orthorhombic Na2AuCoO4 [Amm2, #38], (010)-oriented surface, thickness t = 7.2 Å
functional: HSE06
remark: not the ground state
calculated E_gap: 2.84 eV

orthorhombic RuGa2 [Fddd, #70], (001)-oriented surface, thickness t = 8.7 Å
functional: PBEsol
calculated E_gap: 0.00 eV
measured: bulk RuGa2 (Fddd): band gap 0.42 eV

orthorhombic Y3Ir [Pnma, #62], (100)-oriented surface, thickness t = 3.6 Å
functional: r2SCAN+SOC
calculated E_gap: 0.00 eV
measured: bulk Y3Ir (Pnma): band gap 0 eV (metallic, no gap)

rhombohedral La2NiCuO6 [R-3, #148], (11-20)-oriented surface, thickness t = 10.9 Å
functional: HSE06
calculated E_gap: 0.00 eV

In2CoNiSb2, (11-20) film, about 9 Å thick ({110} on the underlying cubic axes), with Au for the outermost Co
functional: WC
calculated E_gap: 0.00 eV

Al2CS [I-42d], (110) surface, 8.9 Å film
functional: HISS
calculated E_gap: 2.15 eV

tetragonal MgLa2Y [P4mm, #99], (110)-oriented surface, thickness t = 7.8 Å
functional: HISS
calculated E_gap: 0.00 eV

orthorhombic La5RuSn2 [Pbam, #55]
functional: HSE12s
calculated E_gap: 0.00 eV